Computed values

Task: estimate the PBE result for TiHfCN [R3m, #160] (+3.6% strain applied along the [0001] axis).
Answer: N(E) within ~0.2 eV of EF 0.317 states/eV per atom, mean Fermi speed 6.300 10⁵ m/s, strain energy Es 18.35 meV/atom and longitudinal stress in uniaxial tension (+) or compression (−) 14.95 GPa

Task: estimate the HSE06 result for a 2D sheet of bismuth vanadium bromide BiVBr6 (+3% uniaxial strain along the shortest lattice vector, other dimensions fixed).
Answer: conduction band minimum below the vacuum level 5.15 eV

As measured, Sr2PbO4 (Pbam) has a volume of 15.47 Å³/atom (diffraction).
Q: What does MACE-MPA-0 (machine-learned potential) give for Sr2PbO4 (strontium orthoplumbate) [Pbam, #55]?
A: The atomic volume is 16.1 Å³/atom.

Q: What does PET-OMat-S (machine-learned potential) give for the chromium molybdenum oxide CrMoO6 [P4mm, #99] (remark: without LO-TO splitting)?
A: The ω_max(Γ) is 1022 cm^-1.

Q: What does GFN1-xTB (tight binding) give for SiGe [Pmma] (-2.4% biaxial strain in the (100) plane)?
A: The lowest ω_opt(Γ) (< 0 if imaginary) is 76.66 cm^-1.

Q: What does PBE give for the lutetium silver sulfide LuAgS2 [I41/amd, #141]?
A: The CBM effective mass is 0.26 mₑ.

Q: What does MACE-MPA-0 (machine-learned potential) give for Ba2SrTi3O9 [P-3m1]?
A: The VRH shear modulus G is 105.4 GPa, the Young's modulus E in the Hill approximation is 262.9 GPa, the elastic stiffness coefficient c11 is 321.9 GPa, the elastic stiffness coefficient c12 is 104.1 GPa, the elastic stiffness coefficient c13 is 94.60 GPa and the elastic stiffness coefficient c33 is 328.8 GPa.

Experimentally, MnS (F-43m) at ambient pressure has a volume of 21.95 Å³/atom (diffraction).
Task: estimate the PBE result for MnS (manganese sulfide) [P63/mmc, #194] (at 3 GPa).
Answer: atomic volume 15.2 Å³/atom

Q: What does PET-OMat-S (machine-learned potential) give for the Nb-Ni-In compound NbNi2In [P4/mmm, #123]?
A: The incompressibility is 126 GPa.

Q: What does SevenNet-0 (machine-learned potential) give for Sb2FeGaO6 [R3, #146]?
A: The lowest ω_opt(Γ) (< 0 if imaginary) is 54.02 cm^-1.

Task: estimate the r2SCAN result for the barium bismuth lead sulfide Ba2BiPbS6 [C2/m, #12].
Answer: atomic volume 28.0 Å³/atom

Q: What does rigid-ion Morse (force field) give for ordered Ge0.75Si0.25O2 [Cc, #9]?
A: The atomic volume is 9.1 Å³/atom.

Task: estimate the PW91 result for the silver indium platinum oxide AgInPt3O8 [R3m, #160].
Answer: mh* (harmonic average over directions) 2.781 mₑ

Q: What does rev-vdW-DF2 give for the Ta-Nb-W-Ru compound TaNb2WRu2 [P4mm, #99] (-0.75% (110) biaxial strain)?
A: The computed band gap Eg is 0.00 eV.

Q: What does LDA give for NaAgBr2 [P4/mmm]?
A: The mean clamped-ion dielectric constant is 4.840, the directionally averaged long-wavelength refractive index is 2.200 and the refractive index difference ne − no is 0.007.

Task: estimate the SevenNet-0 (machine-learned potential) result for the titanium tantalum niobium nitride TiTaNbN3 [Imm2, #44] (+2.4% (010) biaxial strain).
Answer: atomic volume 10.9 Å³/atom